According to HSE06, N4 W2 Zr1 (P-31m, trigonal) has a calculated band gap of 0.00 eV.

According to r2SCAN, the ordered In0.25Al0.75P(102) surface (I-42m, tetragonal) has an ionization energy of 5.88 eV.

At the r2SCAN level, Lu4 Sb3 Se1 (Cmmm, orthorhombic) shows a formation energy of -1.36 eV/atom.

At the r2SCAN+U level, Ba1 Cu2 O4 (C2/m, monoclinic) (temperature: 300) shows a lattice thermal conductivity in its best direction at 300 K by the Boltzmann equation in r2SCAN+U of 24.71 W/(m K), a mean lattice thermal conductivity with one isotope of each element at 300 K by the Boltzmann equation in r2SCAN+U of 10.26 W/(m K), a share of the heat-carrying phonons' scattering that is by four-phonon collisions at 300 K by the Boltzmann equation in r2SCAN+U of 10.7 %, a free path beyond which half of the heat is carried at 300 K by the Boltzmann equation in r2SCAN+U of 19.2 nm, a lattice thermal conductivity along a at 300 K by the Boltzmann equation in r2SCAN+U of 2.08 W/(m K) and a lattice thermal conductivity along b at 300 K by the Boltzmann equation in r2SCAN+U of 24.71 W/(m K).

At the r2SCAN+rVV10 level, Cu2WTe4 (I-42m) (temperature: 300) shows a lattice thermal conductivity in its best direction at 300 K by the Boltzmann equation in r2SCAN of 4.60 W/(m K), a mean lattice thermal conductivity with one isotope of each element at 300 K by the Boltzmann equation in r2SCAN of 3.56 W/(m K), a share of the heat-carrying phonons' scattering that is by four-phonon collisions at 300 K by the Boltzmann equation in r2SCAN of 8.6 %, a free path beyond which half of the heat is carried at 300 K by the Boltzmann equation in r2SCAN of 56.7 nm, a lattice thermal conductivity along a at 300 K by the Boltzmann equation in r2SCAN of 4.60 W/(m K) and a lattice thermal conductivity along b at 300 K by the Boltzmann equation in r2SCAN of 4.60 W/(m K).

At the HSE06 level, Br4 Cl2 H8 Mg2 O8 Zn3 (P-1, triclinic) shows a calculated least direct gap of 2.95 eV and a calculated band gap with spin-orbit coupling of 2.79 eV.

According to r2SCAN+U, Cr1 O12 Sr4 Ti1 V2 (Cmmm, orthorhombic) has a volume of 11.5 Å³/atom.

According to anisotropic Eliashberg theory in r2SCAN, Ga1 H1 Nb1 Ti2 (P4/mmm, tetragonal) (spin-orbit: if heavy) has a superconducting temperature by anisotropic Eliashberg theory in r2SCAN, with any correction for spin-orbit coupling of 14.2 K.

According to HSE06, monoclinic ZnAs2 has a calculated band gap of 0.92 eV. When it is measured, the band gap is 0.98 eV (300 K, exciton line in transmission plus binding energy).

According to r2SCAN, with independent particles, H4 La3 Mg1 (P4/mmm, tetragonal) has a film's extinction coefficient k at 193 nm of 1.47 and a film's refractive index n at 193 nm of 1.28.

At the HSE06 level, Al2 As4 Ge1 Mg1 (I-4, tetragonal) shows a calculated least direct gap of 1.39 eV and a calculated band gap with spin-orbit coupling of 1.19 eV.

According to HISS, Cd2 Se8 Si3 (P-4, tetragonal) has a calculated band gap by HISS of 3.24 eV and a calculated excess of the least direct gap over the band gap by HISS of 0.00 eV.

At the r2SCAN level, Hf3B3N (R-3m) shows a shear modulus of 197 GPa and a Young's modulus of 465 GPa.

At the r2SCAN+U level, O7 Ra2 U2 (Fd-3m, cubic) shows a shear modulus of 55 GPa and a Young's modulus of 143 GPa.

At the r2SCAN+rVV10 level, La1 Pt1 Rh3 Sb1 Te3 Y3 (Amm2, orthorhombic) shows a formation energy of -1.25 eV/atom.

At the r2SCAN+rVV10 level, S2 W1 (P31m, trigonal) shows a shear modulus of 36 GPa and a Young's modulus of 88 GPa. Measurements on S2 W1 (P63/mmc) find a Young's modulus of 302.4 GPa (monolayer).